First-principles data

Formula  Space group  Case  Theory  Remark  Atomic volume [A^3/atom]  observed
WY6O12  R-3  -  PET-MAD-S 1.6 (machine-learned potential)  -  13.5  volume 13.45 Å³/atom (diffraction)
Au8Ni  I4/mmm  -  r2SCAN+rVV10  -  16.5  -
PdKRb2Cl2F4  I4/m  -  PET-MAD-S 1.6 (machine-learned potential)  -  22.5  -
Ba3As2  P-3m1  -  MACE-MPA-0 (machine-learned potential)  doubtful: it relaxed to a cell whose proportions differ from the given one's by over 8%  39.4  -
low-pressure magnesium boron nitride  -  at 4 GPa  DFT-r2SCAN  -  11.9  Mg3BN3 (P63/mmc) at ambient pressure: volume 12.46 Å³/atom (diffraction)
B4PAsSb2  Pmm2  -  rev-vdW-DF2  -  15.4  -
ordered Sc0.5Al0.5N  I4_1/amd  -4.5% biaxial strain in the (110) plane  DFT-r2SCAN  -  9.4  -
GaFe3  Immm  -1% uniaxial strain along [010]  DFT (LDA)  doubtful  10.9  unstrained GaFe3 (Pm-3m): volume 12.45 Å³/atom (diffraction)
TlCuTe2  I-42d  -1.5% biaxial strain in the (001) plane  DFT (LDA)  -  29.9  -
WSTe  P-6m2  -  vdW-DF3-opt2  -  21.4  -
Zn2Pd2Ba  Fmmm  -  DFT-r2SCAN  -  21.2  -
tellurium dioxide  Fdd2  -  PET-OMAD-S (machine-learned potential)  doubtful: it relaxed to a cell whose proportions differ from the given one's by over 8%  15.4  TeO2 (P41212): volume 14.66 Å³/atom (diffraction)
InCdSr  C2/m  -  DFT-HSE06  -  29.7  -
KAuBr2  R-3m  -  PET-OMat-S+D3(BJ) (machine-learned potential)  doubtful: it relaxed to a cell whose proportions differ from the given one's by over 8%  42.9  -
MoPt2Au  P4/mmm  -  DFT-PBEsol  -  15.5  -
AgGeP2  I-42d  -  DFT-PBEsol  -  20.7  -
ordered Mg0.5Cd0.5Cu  Fm-3m  -  MS2  -  15.1  -
ordered ZrTe0.75Se1.25  Cm  -  rVV10  -  28.3  -
AlHgIrTi  F-43m  -  DFT-r2SCAN  -  16.0  -
Pd2WV  Cmmm  -  optB86b-vdW  -  14.5  -
TiFeCoSi  F-43m  +1.5% biaxial strain in the (001) plane  MS-B86bl  -  11.6  -
Zn4Au4CdMgBa2  C2/m  -  r2SCAN+rVV10  -  22.2  -
HfZrCo2Zn  Imm2  +1.5% uniaxial strain along [010]  MACE-MPA-0 (machine-learned potential)  -  15.8  -
W4Al  I4/m  -  MACE-MPA-0 (machine-learned potential)  -  15.8  -
SnInBr3  C2/m  -  DFT-HSE06  -  38.3  -
lithium oxide  P4_2/mnm  -3.6% biaxial strain in the (110) plane  DFT-r2SCAN  -  8.8  unstrained Li2O (Fm-3m): volume 8.26 Å³/atom (diffraction)
MgCa2N2  C2/m  -  DFT-r2SCAN  -  17.4  -
Zn2Pb2S3Se  P3m1  -  DFT-PBEsol  -  26.5  -
LaIBr2  Cmc2_1  +2% uniaxial strain along [100]  r2SCAN+D3(BJ)  -  34.9  -
PtSn2SSe5  P3m1  -  vdW-DF3-opt2  -  23.6  -
Sn2Ru  I4/mcm  -  DFT-PBEsol  -  19.2  volume 19.37 Å³/atom (diffraction)
SnAu4Sb  P4/mmm  -  r2SCAN+SOC  -  20.2  -